| Formula | Symmetry | Functional | Remark | Bulk modulus K [GPa] | measured |
|---|---|---|---|---|---|
| MnNi$_2$Al$_3$ | P4/mmm | DFT (r2SCAN) | not the ground state; doubtful | 129 | - |
| Cs4IrS4 | C2/m | DFT (r2SCAN) | not the ground state | 16 | - |
| rock-salt TaC | Fm-3m | DFT (r2SCAN) | - | 340 | bulk modulus = 283 GPa (rock salt, single crystal, from measured single-crystal elastic constants) |
| Mn$_2$Ni$_3$Ge | P6$_3$/mmc | DFT-PBEsol | - | 168 | - |
| murdochite-type Mg$_6$MnO$_8$ | - | PET-OMat-S (machine-learned potential) | - | 135 | - |
| manganese dihydride | Fm-3m, No. 225 | DFT-PBEsol | - | 140 | - |
| D022 TiAl3 | I4/mmm | CHGNet 0.3.0 (machine-learned potential) | - | 85 | bulk modulus = 97 GPa (ultrasonic pulse echo) |
| Ag3Mn3VS8 | R-3m | DFT-PBEsol | - | 61 | - |